Simulation summary

HSE gives Sn2GeC (P-6m2) a calculated band gap of 0.00 eV.
HSE predicts that La2Zr2O7 (Fd-3m) (+1% biaxial strain in the (001) plane) has a calculated band gap of 5.59 eV.
HSE gives Sc4SnSbTe2 (P2/m) (fixed Sc4SnAsTe2 cell) a calculated band gap of 0.00 eV.
vdW-DF-cx predicts that In2B4PSb5 (P3m1) has a calculated band gap of 0.00 eV.
HSE predicts that Ti3NbMn4 (Fmmm) has a calculated band gap of 0.00 eV.
HSE06@PBE predicts that MgSn5O6 (P4mm) (-2% equibiaxial strain in (001)) has a calculated band gap of 0.56 eV.
DD-PBE0 predicts that BaNiO3 (P6_3mc) (+2% equibiaxial strain in (10-10)) has a calculated band gap of 2.92 eV.
HSE predicts that CrVO4 (C2/m) has a calculated band gap of 2.26 eV. As measured, CrVO4 (Cmcm) has an optical gap of 2.62 eV (from a Tauc plot for direct transitions, at room temperature, by optical absorption, on a pressed polycrystalline pellet).
r²SCAN gives ordered Sn1.5Si2.5Pb3 (R3m) a calculated band gap of 0.00 eV.
HSE predicts that Ba2BiTaO6 (C2/m) (-3% equibiaxial strain in (010)) has a calculated band gap of 3.39 eV. As measured, Ba2BiTaO6 (R-3) has a band gap of 3.2 eV (film, 40 nm, optical absorption).
HSE gives NaGdSe2 (R-3m) a calculated band gap of 2.43 eV.
PBEsol+SOC gives LaCeNi2Bi2 (P-4m2) a calculated band gap of 0.00 eV.
SCAN gives Sn4B2TeSe (P-6m2) (fixed Sn4C2TeSe cell) a calculated band gap of 0.00 eV.
TM gives Ta2Sn2S7Se (P3m1) (under an applied pressure of 1 GPa) a calculated band gap of 0.00 eV.
DD-r2SCANH gives wurtzite CdSe (P63mc) (+1.2% uniaxial strain along [1-100]) a calculated band gap of 1.89 eV. In the lab, unstrained CdSe (P63mc) shows a band gap of 1.7 eV (300 K).
HSE predicts that thortveitite-type In2Si2O7 has a calculated band gap of 4.75 eV.